DFT results

## hexagonal InVSe2 (P-6m2)
HISS results
volume: 20.8 Å³/atom

## Mg2HgZnTe4 (Pmm2)
r2SCAN results
volume: 32.8 Å³/atom

## NaCrTiS4 (Cm)
MACE-MPA-0 (machine-learned potential) results
volume: 20.8 Å³/atom

## tetragonal ZrTi5Zn2In4 (I4mm)
BEEF-vdW results
volume: 18.7 Å³/atom

## tetragonal CsKLi2Se2 (P4mm)
MACE-MPA-0 (machine-learned potential) results
volume: 27.8 Å³/atom

## CaMoSe4 (I41/a)
PET-OMat-S (machine-learned potential) results
volume: 27.9 Å³/atom

## cubic RhPdCuAl (F-43m), +1% (111) biaxial strain
HSE06 results
volume: 13.4 Å³/atom

## orthorhombic ZrTiSi2 (Amm2)
PBEsol results
volume: 16.0 Å³/atom

## CdHgSnSiBi4 (I-4)
HSE06 results
volume: 35.9 Å³/atom

## rhombohedral Na2TiTeO6 (R3), -0.8% (0001) biaxial strain
MACE-MPA-0 (machine-learned potential) results
volume: 12.8 Å³/atom

## trigonal CaMg2As2 (P-3m1)
LDA results
volume: 22.1 Å³/atom
measured: volume = 23.26 Å³/atom (diffraction)

## cubic NaYRuH6 (F-43m), -2.4% (111) biaxial strain
r2SCAN results
volume: 9.2 Å³/atom

## Ta2WMo (P4mm)
SCAN results
volume: 16.4 Å³/atom

## tetragonal HfZrTa2Ge2 (I4mm)
r2SCAN+SOC results
volume: 18.4 Å³/atom

## monoclinic MgHg5S5Se (Cm)
r2SCAN results
volume: 26.0 Å³/atom

## monoclinic K2InBr5 (C2)
MACE-MPA-0 (machine-learned potential) results
volume: 42.1 Å³/atom